## Hf$_{2}$CN (Pmmn, orthorhombic)
DFT-PBEsol results
electron-phonon coupling constant λ: 0.348
electrons' mean free path at 300 K: 12.26 nm

## MoAgNi$_{2}$ (Pmm2, orthorhombic), on the lattice of MoRuNi2
DFT-PBEsol results
electron-phonon coupling constant λ: 0.907
electrons' mean free path at 300 K: 2.160 nm

## MgZrPdAl (F-43m, cubic), on the lattice of MgZrPdZn
DFT-PBEsol results
electron-phonon coupling constant λ: 0.742
electrons' mean free path at 300 K: 2.783 nm

## RuCuAl$_{2}$ (Cmmm, orthorhombic)
DFT-r2SCAN results
electron-phonon coupling constant λ: 0.275
electrons' mean free path at 300 K: 12.28 nm

## BaAuSi (Pmma, orthorhombic), on the lattice of SrAuSi
DFT-PBEsol results
electron-phonon coupling constant λ: 0.369
electrons' mean free path at 300 K: 8.850 nm

## Zr$_{3}$Au (Pm-3n, cubic), on the lattice of Ti3Au
DFT-r2SCAN results
electron-phonon coupling constant λ: 0.566
electrons' mean free path at 300 K: 4.128 nm

## PtNi3Ge2Si2 (Amm2)
DFT-r2SCAN results
electron-phonon coupling constant λ: 0.304
electrons' mean free path at 300 K: 10.71 nm

## Ti$_{4}$Mo$_{3}$Rh (Pmmm, orthorhombic)
DFT-r2SCAN results
electron-phonon coupling constant λ: 1.004
electrons' mean free path at 300 K: 2.527 nm

## TiNbGe (Ima2)
DFT-r2SCAN results
electron-phonon coupling constant λ: 0.361
electrons' mean free path at 300 K: 4.541 nm

## Nb$_{3}$Ru (Immm, orthorhombic)
DFT-r2SCAN results
electron-phonon coupling constant λ: 0.338
electrons' mean free path at 300 K: 10.90 nm

## vanadium tetraphosphide (C2/m, monoclinic)
DFT-r2SCAN results
electron-phonon coupling constant λ: 0.237
electrons' mean free path at 300 K: 11.61 nm

## VW$_{3}$ (Immm, orthorhombic), on the lattice of TaW3
DFT-PBEsol results
electron-phonon coupling constant λ: 0.188
electrons' mean free path at 300 K: 20.30 nm

## VMoIrAu (Pmmm, orthorhombic), on the lattice of VMoIrRh
DFT-r2SCAN results
electron-phonon coupling constant λ: 0.475
electrons' mean free path at 300 K: 5.928 nm

## Nb$_{2}$B$_{3}$ (Imm2, orthorhombic)
DFT-PBEsol results
electron-phonon coupling constant λ: 0.609
electrons' mean free path at 300 K: 3.730 nm

## W$_{3}$TiC$_{4}$ (Cmm2, orthorhombic)
DFT-r2SCAN results
electron-phonon coupling constant λ: 0.690
electrons' mean free path at 300 K: 2.696 nm

## MgRh$_{2}$Zn (Fm-3m, cubic), on the lattice of MgRh2Si
DFT-r2SCAN results
electron-phonon coupling constant λ: 0.220
electrons' mean free path at 300 K: 15.81 nm

## rock-salt columbium carbide (Fm-3m, cubic), +2% biaxial strain in the (110) plane
DFT-r2SCAN results
remark: doubtful
electron-phonon coupling constant λ: 1.284
electrons' mean free path at 300 K: 2.386 nm
measured: unstrained NbC (Fm-3m): electron–phonon coupling constant = 0.61

## Ti$_{2}$TaCN$_{2}$ (Imm2, orthorhombic)
DFT-r2SCAN results
electron-phonon coupling constant λ: 0.629
electrons' mean free path at 300 K: 4.467 nm

## WC-type niobium(III) nitride, -3% biaxial strain in the (10-10) plane
DFT-r2SCAN results
remark: doubtful
electron-phonon coupling constant λ: 0.094
electrons' mean free path at 300 K: 27.98 nm
measured: unstrained NbN (Fm-3m): electron–phonon coupling constant = 0.906 (by McMillan's formula)

## PtCu$_{2}$Al$_{4}$ (Cmmm, orthorhombic)
DFT-r2SCAN results
electron-phonon coupling constant λ: 0.265
electrons' mean free path at 300 K: 22.35 nm

## Cu$_{7}$In (Fm-3m, cubic), on the lattice of Pt7In
DFT-PBEsol results
electron-phonon coupling constant λ: 0.540
electrons' mean free path at 300 K: 8.104 nm

## VRh (Cmmm)
DFT-PBEsol results
electron-phonon coupling constant λ: 0.307
electrons' mean free path at 300 K: 6.771 nm

## Sc$_{4}$OSe$_{3}$ (Cmmm, orthorhombic)
DFT-PBEsol results
remark: doubtful
electron-phonon coupling constant λ: 0.334
electrons' mean free path at 300 K: 3.763 nm

## Sc$_{3}$S$_{4}$ (I4/mmm, tetragonal), +0.8% biaxial strain in the (100) plane
DFT-r2SCAN results
electron-phonon coupling constant λ: 0.267
electrons' mean free path at 300 K: 8.682 nm